Computed values

Formula, Symmetry, System, observed, Functional, Remark, Result
Al2AsSb, R3m, -0.75% biaxial strain in the (0001) plane, -, LDA, -, unit-cell parameter a 4.131 Å; length of lattice vector c 20.52 Å; crystal density 4.117 g cm⁻³; nearest-neighbor distance averaged over all atoms 2.496 Å; d_min(Al–first shell) 2.448 Å; longest Al bond length in the first coordination shell 2.643 Å
ZrNb2O6, "Immm, orthorhombic", -, -, SevenNet-0 (machine-learned potential), -, wavenumber of the lowest-lying optical phonon at the Brillouin zone centre (negative if imaginary) 102.4 1/cm
Sn2TiSe6, -, "two-dimensional crystal, uniaxial Δa/a0 = +3% at fixed transverse dimensions, with a the shortest lattice vector", -, HSE, -, E_vac − E_VBM 6.36 eV
Ni3Mn3Ge2, "Amm2, orthorhombic", -, -, PET-OMat-S (machine-learned potential), -, K0 93 GPa
In4Se3S, "P3m1, trigonal", -, -, PBE+D3(BJ), -, volume 28.7 Å^3/atom
Fe2BiTiO6, "R3, rhombohedral", -, -, PET-OMat-S (machine-learned potential), not the ground state, elastic stiffness constant C44 23.45 GPa
aluminum antimonide, "Cmcm, orthorhombic", +1.5% [010] uniaxial strain, "unstrained AlSb (F-43m): band gap 1.63 eV (300 K, bulk)", r²SCAN+D3(BJ)+SOC, doubtful: it relaxed to a cell whose proportions differ from the given one's by over 8%, calculated bandgap energy 0.00 eV
AlIn2ScO6, "R3, rhombohedral", -, -, GGA-PBE, -, K0 170 GPa
HgCdS2, "Cm, monoclinic", -, -, MACE-MPA-0+D3(BJ) (machine-learned potential), -, K0 56 GPa
Al3In3PAs5, "P3m1, trigonal", -, -, PET-OMat-S+D3(BJ) (machine-learned potential), -, K0 64 GPa
GaInSc2O6, "Cm, monoclinic", -, -, GGA-PBEsol, -, unit-cell parameter a 11.37 Å; b 3.146 Å; length of lattice vector c 6.826 Å; crystal density 5.225 g cm⁻³; nearest-neighbor distance averaged over all atoms 1.994 Å; interaxial angle β in the conventional cell 105.3 deg
VTi2, "P-6m2, hexagonal", -, -, r²SCAN, -, "near-Fermi-level density of states (DOS, window half-width ≈ 0.2 eV) 1.293 states/eV per atom; avg. Fermi velocity vF 2.252 10⁵ m/s"
rhombohedral LaAlO3, R-3c, -2% biaxial strain in the (0001) plane, -, GGA-PBE, -, strain energy Es 12.00 meV/atom; half-trace of the in-plane stress tensor (compression negative) -8.841 GPa
aluminum nitride, "F-43m, cubic", -, "AlN (F-43m): highest zone-centre phonon 646 cm⁻¹ (film, infrared spectroscopic ellipsometry)", r²SCAN, without LO-TO splitting, highest optical phonon frequency at Γ 663 1/cm
ZnHg3Se2TeS, "Pm, monoclinic", -, -, MACE-MPA-0 (machine-learned potential), -, volume 29.6 Å^3/atom
LiNaGe4O6, "P-3m1, trigonal", -, -, GGA-PBE, -, calculated bandgap energy 0.00 eV
Sn3CdPb2Te6, "P4/mmm, tetragonal", -, -, GGA-PBEsol, -, unit-cell parameter a 4.450 Å; length of lattice vector c 18.81 Å; crystal density 7.351 g cm⁻³; nearest-neighbor distance averaged over all atoms 3.084 Å; d_min(Sn–first shell) 3.062 Å; longest Sn bond length in the first coordination shell 3.182 Å
Al5In2As5Sb2, "R3m, rhombohedral", -, -, PET-OMAD-S (machine-learned potential), -, K0 57 GPa
InTe, P63/mmc, on the lattice of InSe, -, r²SCAN+D3(BJ)-ATM, -, wavenumber of the lowest-lying optical phonon at the Brillouin zone centre (negative if imaginary) 25.75 1/cm
Al3PAs2, "I-4m2, tetragonal", -, -, GGA-PBE, -, K0 72 GPa
MoIn, "Pm-3m, cubic", -, -, r²SCAN, -, K0 160 GPa
GeSeO4, P2/m, at 7.5 GPa, -, GGA-PBEsol, -, volume 10.3 Å^3/atom
epsilon-SnAg3, "Pmmn, orthorhombic", +0.75% [100] uniaxial strain, unstrained SnAg3 (Pmmn): volume 18.49 Å³/atom (diffraction), GGA-PBE, -, volume 19.5 Å^3/atom
CdHgSeTe, "P3m1, trigonal", cell parameters taken from HgZnSeTe, -, PBE0, -, calculated bandgap energy 1.27 eV